Ni3AlTe4 in I-42m, #121 / LDA / density of states within about 0.4 eV of the Fermi level: 0.838 states/eV per atom
MgLaYAl(110) slab in F-43m, #216, 10.6-Å-thick slab / r²SCAN / surface energy: 1.02 J/m²
Mg2Cd8S6Te3Se in Pm, #6 / GGA-PBEsol / volume: 27.3 Å³ per atom
CsKCa2Bi2 in P4mm / HSE06 / lattice constant a: 5.471 Å / lattice constant c: 8.759 Å / density: 4.245 g/cm³ / mean distance to the nearest neighbour: 3.442 Å / mean distance from K to its 14 nearest neighbours: 4.295 Å
AuAgIn4 in P4/mmm, (101) surface, 11.3 Å film / r²SCAN / surface energy: 0.65 J/m²
Mg2Rh in P-62m, #189, In_Mg (12-fold site), 1 of 18 replaced / PET-OMat-S (machine-learned potential) / substitution energy: -0.06 eV
BaSr2FeSn2O9 in P-3m1 / MACE-MPA-0 (machine-learned potential) / volume: 13.7 Å³ per atom
Ba2AuP(11-20) slab in R-3m, #166, 13.9-Å-thick slab / r2SCAN+D3(BJ) / electron affinity: 2.50 eV
Hf6NO in R-3, #148, neutral V_N, 32-atom supercell, referenced to the pure elements / GGA-PBEsol / defect formation energy: 3.96 eV
PtSnTa2Se8 in P3m1, #156 / r²SCAN / density of states within about 0.4 eV of the Fermi level: 0.311 states/eV per atom
MnAgIn2Se4 in I-42m, #121, P_Se, 1 of 16 replaced / MACE-MPA-0 (machine-learned potential) / substitution energy: 0.43 eV
dihafnium sulfide (Hf2S) in P6_3/mmc, #194, (11-20) slab, 6.7-Å-thick slab / r²SCAN / mean distance to the nearest neighbour: 2.573 Å / distance between the film's outermost nuclei: 5.396 Å / shortest distance between two atoms: 2.543 Å
ZrTa8Nb2 in C2/m, (001) surface, 7.1 Å film / HSE06 / density of states within about 0.2 eV of the Fermi level: 0.806 states/eV per atom
RhPoBr in C2/m, sheet, 1 layer / BEEF-vdW / cleavage energy: 0.19 J/m²
Pt2CuGa(100) slab in I4/mmm, #139, 7.9-Å-thick slab / r2SCAN+SOC / calculated band gap: 0.00 eV
InGa2AlAs4 in Pmm2, #25 / HSE06 / calculated widest gap near the Fermi level: 1.319 eV / calculated gap between filled and empty levels: 1.319 eV
BaBOF3 in P2_1/c, #14 / HSE06 / lattice constant a: 4.691 Å / lattice constant b: 15.56 Å / lattice constant c: 4.405 Å
TaCrB4(11-20) slab in P6/mmm, #191, 9.2-Å-thick slab / HSE06 (remark: doubtful) / work function: 5.17 eV
CuMnBiSe3(010) slab in P2_1/m, #11, 5.9-Å-thick slab / GGA-PBEsol (remark: not the ground state) / surface energy: 0.39 J/m²
HfGaAl2 in Fmmm / r2SCAN+rVV10 / calculated band gap: 0.00 eV
TaNbCN in P3m1, (11-20) surface, 4.5 Å film / rev-vdW-DF2 / calculated band gap: 0.00 eV
RhCoP(100) slab in P4/nmm, #129, 14.0-Å-thick slab / GGA-PBEsol / work function: 5.05 eV
chalcopyrite ZnSnP2 in I-42d, Lu substituting for Sn, 1 in 10 / GGA-PBEsol / substitution energy: -0.56 eV
Hf4RhAu in P4/mmm, #123, neutral V_Hf (12-fold site), 24-atom supercell, referenced to the pure elements / LAK (remark: doubtful: it includes the strain energy of another functional's geometry) / defect formation energy: 3.21 eV
Rb2TlBr3 in Immm, #71 / HSE12 / calculated band gap: 4.91 eV
AgIn5S4Se4 in P-42m, #111, P_Se, 1 of 8 replaced / GGA-PBEsol (remark: doubtful: the k-mesh, or the interpolation on it, may be too coarse) / net spin moment of the cell: 0.291 μB / largest spin moment on one atom: 0.083 μB
BNT (NaBiTi2O6) in P4mm, #99, Ge_Bi, 1 of 4 replaced / DD-r2SCANH / calculated widest gap near the Fermi level: 2.832 eV / calculated gap between filled and empty levels: 2.832 eV / net spin moment of the cell: 1 μB / largest spin moment on one atom: 0.210 μB [observed: undoped Bi0.5Na0.5TiO3 (rhombohedral perovskite, R3c): band gap = 3.3 eV]
SrIrZnO5 in C2/c, #15, neutral Ir_Zn, 32-atom supercell, referenced to the pure elements / MACE-MPA-0 (machine-learned potential) / defect formation energy: 2.13 eV
Sr5CaO6 in C2/m, #12, S_O (site 2 of 2), 1 of 24 replaced / MACE-MPA-0 (machine-learned potential) / substitution energy: 2.63 eV
HfZr2CN2 in I4/mmm, Si substituting for C, 1 in 5 / AM05 / density of states within about 0.4 eV of the Fermi level: 0.277 states/eV per atom
Ba2SrCa(110) slab in P4mm, #99, 16.9-Å-thick slab / HSE06 / work function: 2.57 eV
BaSrAgBi(110) slab in F-43m, #216, 5.7-Å-thick slab / GAM (remark: doubtful) / work function: 2.84 eV